Computed values

[DFT-PBE] Si2CO6 in C222: lattice constant a = 4.922 Å, lattice constant b = 8.172 Å, lattice constant c = 5.279 Å, density = 2.568 g/cm³, mean distance to the nearest neighbour = 1.488 Å
[PET-OMat-S (machine-learned potential)] Al3AsBi2 in P3m1, no. 156: bulk modulus = 45 GPa
[DFT-r2SCAN] In5GaSe6, isolated sheet, biaxially strained in plane by +1.5%: electron effective mass = 0.19 m_e
[MACE-MPA-0 (machine-learned potential)] MnFePdNi in P3m1, no. 156: lowest optical phonon at the zone centre (negative if imaginary) = 78.50 cm⁻¹
[B3LYP] InSe (indium monoselenide) in R3m, no. 160, biaxial ε∥ = -0.75%, (0001) plane: calculated band gap = 1.41 eV [lab value: unstrained InSe (γ, R3m): band gap = 1.25 eV (single crystal, 298 K, PL peak energy, exfoliated multilayer flake about 20 nm thick, photoluminescence)]
[DFT-PBEsol] Li2SrGa2 in I4/mmm: volume = 21.4 Å³/atom
[DFT (LDA)] Ba2ScTaO6 in Pmm2, no. 25 (remark: doubtful): hole mass (harmonic mean over directions) = 1.589 m_e
[DFT-HSE06] BeCdO2 in P3m1: calculated band gap = 0.55 eV
[rVV10] ZrTe2 (zirconium ditelluride) in P63/mmc, no. 194: density of states at the Fermi level = 0.305 states/eV per atom, shear modulus (Hill average) = 11.72 GPa, Young's modulus (Hill average) = 31.27 GPa, energy relative to the octahedral (1T) structure = 114.0 meV/atom, Poisson's ratio (Hill average) = 0.334
[PBE+D3(BJ)] SnGeO4, isolated sheet, uniaxially strained by +1.6% along a shortest lattice vector: ionization potential = 8.49 eV
[DFT-HSE06] ZnCl2, sheet: calculated band gap = 6.28 eV
[DFT-PBE] tetragonal hafnium oxide, biaxial ε∥ = +1%, (001) plane: volume = 11.4 Å³/atom [lab value: unstrained HfO2 (P21/c): volume = 11.53 Å³/atom (diffraction)]